Compound, Space group, Case, Method, Volume per atom [Å3/atom], lab value
CdSr2Se3, "Immm, no. 71", -, MACE-MPA-0 (machine-learned potential), 28.9, -
Ga2In2AsSbP2, "Pm, no. 6", -, r2SCAN, 25.6, -
ordered PbS0.2Se0.8, "C2/m, no. 12", -, r2SCAN, 28.9, -
ordered BaTe0.75Se0.25, "Pm-3m, no. 221", -, rMS-RPBEl, 43.5, -
SnWSSe3, P3m1, -, rVV10, 23.1, -
Al3GaN3P, "Amm2, no. 38", uniaxial strain ε = -1.5% along [010], PET-OMat-S+D3(BJ) (machine-learned potential), 12.6, -
In5AlAs3Bi3, "P3m1, no. 156", -, r2SCAN+rVV10, 31.8, -
ordered Ga0.5Al0.5N, "Pmmn, no. 59", biaxially strained by -1% in the (100) plane, PBEsol, 8.7, -
BaSe3, "Cmcm, no. 63", -, r2SCAN, 34.3, BaSe3 (P-421m): volume = 28.15 Å³/atom (diffraction)
PtHfS3Te, "P3m1, no. 156", -, LDA, 21.3, -
BiTaLu2O8, "C2, no. 5", -, r2SCAN, 12.3, -
Re2NiO8, "P-3m1, no. 164", -, LDA+U, 14.7, -
BaO2, "Immm, no. 71", -, HISS, 18.1, BaO2 (I4/mmm): volume = 16.52 Å³/atom (diffraction)
ordered Si0.5Ge0.25Sn0.25, "Fmm2, no. 42", uniaxial strain ε = +1.5% along [001], PBEsol, 25.4, -
NbHf2Si, "P4/mmm, no. 123", -, PET-OMAD-S (machine-learned potential), 18.2, -
HIrS2, "P3m1, no. 156", -, PBEsol, 15.0, -
Bi3AuPt, "P21/m, no. 11", -, optB86b-vdW, 25.9, -
PtS, "P42/m, no. 84", -, HISS+SOC, 17.0, PtS (P42/mmc): volume = 18.36 Å³/atom (diffraction)
AlB2-type ZrB2, P6/mmm, -1.6% uniaxial strain along [1-100], LAK, 10.3, unstrained ZrB2 (P6/mmm): volume = 10.18 Å³/atom (diffraction)
Ni2SrSi2N, "I4/mmm, no. 139", uniaxial strain ε = +2% along [100], r2SCAN-L, 14.7, -
pyrite-type GeN2, Pa-3, -, r2SCAN+D3(BJ), 8.5, -
PbVO2, "R-3m, no. 166", -, SevenNet-l3i5 (machine-learned potential), 15.5, -
Hf2SiGeO8, "I-4m2, no. 119", -, r2SCAN, 11.2, -
BaLa2Ag, P4mm, -, PET-MAD-S 1.6 (machine-learned potential), 35.9, -